Calculated properties

Formula & Symmetry & Case & Theory & Result & measured \\
\hline
AlCu3Ti2 & Cmmm & - & DFT-PBEsol & volume 14 A^3/atom & - \\
Co3V & P63/mmc & (0001)-plane biaxial strain: +3% & DFT-PBEsol & volume 11 A^3/atom & unstrained Co3V (P6/mmm): volume = 11.21 Å³/atom (diffraction) \\
ordered Sn0.5Ge0.5O2 & Cmmm & - & mBEEF & computed energy gap 1.7 eV & - \\
Sc2In2SeS5 & Cm & - & HSE06+D3 & computed energy gap 2.0 eV & - \\